Al$_2$Cd$_2$S$_2$Se$_3$ (P$\bar{3}$m1, No. 164) by r2SCAN+D3(BJ) -> calculated lowest direct band-gap energy E$_{dir}$ 1.374 eV
CdO$_6$SeTi (P312, No. 149) by evGW0@r2SCAN -> calculated lowest direct band-gap energy E$_{dir}$ 4.286 eV
Al$_5$AsGaP$_5$ (Cm, No. 8) by WC -> calculated lowest direct band-gap energy E$_{dir}$ 1.721 eV
HfN$_2$Zn (P3m1, No. 156) by B1WC -> calculated lowest direct band-gap energy E$_{dir}$ 3.852 eV
In$_2$O$_3$S$_3$Si$_2$ (P1, No. 1), under uniaxial strain of -1% in the [001] direction by HSE06 -> calculated lowest direct band-gap energy E$_{dir}$ 2.850 eV, energy difference ΔE with respect to the unstrained lattice 0.494 meV per atom, tension-positive uniaxial stress -0.981 GPa
2H-WS2 (P63/mmc), +1.2% shear strain between [0001] and [11-20] by r2SCAN+rVV10 -> calculated lowest direct band-gap energy E$_{dir}$ 1.890 eV; vs observed: unstrained WS2 (P63/mmc): smallest direct gap = 1.98 eV (300 K, A exciton transition energy, exciton binding not added)
Al$_2$As$_3$Ga (Cmc2$_1$, No. 36), fixed GaAl$_2$P$_3$ cell by PBEsol -> calculated lowest direct band-gap energy E$_{dir}$ 1.456 eV
MgO$_3$Zn$_2$ (I4/mmm, No. 139) by evGW@r2SCAN -> calculated lowest direct band-gap energy E$_{dir}$ 5.284 eV; vs observed: MgO3Zn2 (alloy, P63mc): band gap = 3.99 eV (film, optical transmission)
GeHfO$_4$ (I$\bar{4}$m2, No. 119) by LDA -> calculated lowest direct band-gap energy E$_{dir}$ 3.336 eV
GaNbO4 (I-4) by HSE06 -> calculated lowest direct band-gap energy E$_{dir}$ 6.576 eV
HfTeS4 (C2/m) by rev-vdW-DF2 -> calculated lowest direct band-gap energy E$_{dir}$ 0.942 eV
Au2CaSiTe4 (I-42m) by LDA+U -> calculated lowest direct band-gap energy E$_{dir}$ 0.381 eV